Computed values

Within r²SCAN, the Zr₂CuGe₄(170) surface in Cmcm is found to have a surface energy of 1.4 J m-2.

Within r²SCAN, the Hf₂MoIn(111) surface in Fm3̄m is found to have a surface energy of 2.0 J m-2.

Within r²SCAN, LiPtH₃ in Cmcm is found to have a volume of 9 Å^3/atom.

Within HSE, BaSn3S4 in P21/m is found to have a theoretical minimum direct band gap of 1.52 eV.

Sc₂Mn₂Fe₁₅ in R3̄m was studied in r²SCAN, where its maximum atomic magnetic moment μ_max equals 3.57 Bohr magnetons, its magnetization equals 2.02 T, its magnitude of the spin polarisation of the Fermi-level density of states equals 60 % and its energy gain of the FM state over the most stable alternative spin configuration equals 48 meV per magnetic atom.

T2-MgAl₂C₂ was studied in diffusion Monte Carlo on cohesion (with LDA's fixed nodes), where its E_coh (DMC) equals 4.94 eV per atom.

Within r²SCAN, C36 Laves phase HfZn₂ is found to have a maximum atomic magnetic moment μ_max of 0.61 Bohr magnetons, a magnetization of 0.25 T, a magnitude of the spin polarisation of the Fermi-level density of states of 12 % and an energy gain of the FM state over the most stable alternative spin configuration of 11 meV per magnetic atom.

Within r²SCAN, the (301) surface of Zr4TaAl3 in I4/mcm is found to have a surface energy of 2.0 J m-2.

Within HSE, Tl2SnS3 in Cmcm is found to have a theoretical minimum direct band gap of 1.56 eV and a theoretical band gap with SOC of 1.33 eV. When Tl2SnS3 (monoclinic, C2/m) is measured, the band gap is 1.44 eV.

BaTiOF4 in Pbcm was studied in derived from G0W0@HSE06, where its G0W0 correction to the HSE06 band gap equals 1.45 eV.

Within r²SCAN, AlTeI in P2₁/c is found to have a density ρ of 4.11 g/cc, an energy relative to the most stable decomposition products of -24 meV/atom and a cohesive energy of 3.05 eV per atom.

Ca2BN2Cl in Pnma was studied in r²SCAN, where its theoretical band-gap energy equals 3.9 eV. In the lab, it shows a band gap of 3.99 eV (powder, diffuse reflectance).

Within r²SCAN+rVV10, the (111) surface of AgCdInS3 in Cc is found to have a surface energy of 0.6 J m-2.

Within r²SCAN, HfNbInC in P3̄m1 is found to have a volume of 17 Å^3/atom.

Within r²SCAN+U, Cu₃InO₆ in Cmmm is found to have a bulk modulus B0 of 187 GPa.

In4Ge3O12 in P-1 was studied in HSE, where its theoretical minimum direct band gap equals 2.71 eV.

MgAl₂O₄ spinel in Fd3̄m was studied in HSE, where its E_f equals -3.1 eV per atom. When it is measured, the formation enthalpy is -2299.9 kJ/mol, or -3.4053 eV/atom (298 K).

Within r²SCANh, NaCu₂NbS₄ in Ama2 is found to have a volume of 24 Å^3/atom. In experiments on it, the volume is 23.76 Å³/atom (293 K, diffraction).

NaCd₂InTe₄ in I4̄2m was studied in r²SCAN, where its high-frequency dielectric constant ε∞ (r2SCAN) equals 6.63.

Sb₂OSe₂ in C2/m (scheme: MBD-FI, parts: layers) was studied in HSE06+TS (on r²SCAN+rVV10's structures), where its HSE06 exfoliation energy E_exf with TS dispersion correction equals 20.4 meV/Å².

A15 V₃Al was studied in r²SCAN, where its maximum atomic magnetic moment μ_max equals 1.17 Bohr magnetons, its magnetization equals 0.00 T, its magnitude of the spin polarisation of the Fermi-level density of states equals 0.00 % and its energy gain of the FM state over the most stable alternative spin configuration equals -15 meV per magnetic atom.

Within r²SCAN, the HfCoSi₃(101) surface in Cmmm (spin-restricted) is found to have an electron work function of 4.3 eV.

MnAl₆ in Cmcm was studied in r²SCAN, where its bulk modulus B0 equals 91 GPa.

rocksalt SrSe in Fm3̄m was studied in r²SCAN+rVV10, where its magnetic moment equals 0.0 Bohr magnetons per atom.